Calculated properties

With CHGNet 0.3.0 (machine-learned potential), we obtain for Pb2PdCl6 (space group P21/c) a volume of 27.6 Å³/atom.
With PET-OMAD-S (machine-learned potential), we obtain for Be₂CdSe₃ (space group #9) a volume of 20.0 Å³/atom.
Calculations on LuSi₄Y₃ (space group #8) with PET-OMat-S (machine-learned potential) yield a volume of 21.4 Å³/atom.
Calculations on Ag₆Mg₅Y (space group #10) with r2SCAN+D3(BJ)+SOC yield a volume of 18.7 Å³/atom.
With DFT (PBEsol), we obtain for LaLu₃Ni₄Sn₂ (space group #38) a volume of 18.9 Å³/atom.
Calculations on CSSc₂ (space group #166) with DFT (PBEsol) yield a volume of 14.8 Å³/atom.
Calculations on CLiNS (space group #62) with r2SCAN+D3(BJ)-ATM yield a volume of 14.7 Å³/atom.
With r2SCAN+D3(BJ), we obtain for ordered HfS₀.₂Se₁.₈ (space group #8) a volume of 24.8 Å³/atom.
With rVV10, we obtain for HfSTe (space group P3m1) a volume of 27.0 Å³/atom.
With MACE-MPA-0 (machine-learned potential), we obtain for Bi₂O₆U (space group #164) a volume of 14.3 Å³/atom.
With r2SCAN meta-GGA, we obtain for CuGa₃Ge (space group #152) a volume of 16.9 Å³/atom.
Calculations on Y2Cu8Al3Ga (space group P-4m2) with SevenNet-l3i5 (machine-learned potential) yield a volume of 15.0 Å³/atom.
With HSE06 hybrid DFT, we obtain for Sr3Zr2PbO9 (space group P-3m1) a volume of 14.4 Å³/atom.
Calculations on NbC₂ (niobium dicarbide) (space group #194) with HSE06 hybrid DFT yield a volume of 9.0 Å³/atom.
With r2SCAN meta-GGA, we obtain for 4H-BaRuO3 (space group P63/mmc) a volume of 13.5 Å³/atom. Measurements on BaRuO3 (R-3m) find a volume of 13.78 Å³/atom (diffraction).
Calculations on Ag₃Cu (space group #194) with EAM (force field) yield a volume of 15.8 Å³/atom.
With r2SCAN meta-GGA, we obtain for ordered Cd₂SnSe₁.₅S₂.₅ (space group #6) a volume of 28.0 Å³/atom.
With r2SCAN meta-GGA, we obtain for Ga₆Sr (space group #123) a volume of 20.8 Å³/atom.
With rVV10, we obtain for ordered GeS₀.₂₅Se₀.₅Te₀.₂₅ (space group #6) a volume of 25.6 Å³/atom.
Calculations on Hg₃S₂Se (space group #156) with r2SCAN meta-GGA yield a volume of 27.2 Å³/atom.
Calculations on BaPtSiSr (space group #160) with PET-MAD-S 1.6 (machine-learned potential) yield a volume of 34.8 Å³/atom.
Calculations on Ag₃AuC₈K₄ (space group #69) with SevenNet-0 (machine-learned potential) yield a volume of 25.8 Å³/atom.
Calculations on Hf₂In (space group #11) with HSEsol yield a volume of 21.3 Å³/atom.
With r2SCAN meta-GGA, we obtain for SrHF (strontium hydride fluoride) (space group #129) a volume of 16.5 Å³/atom.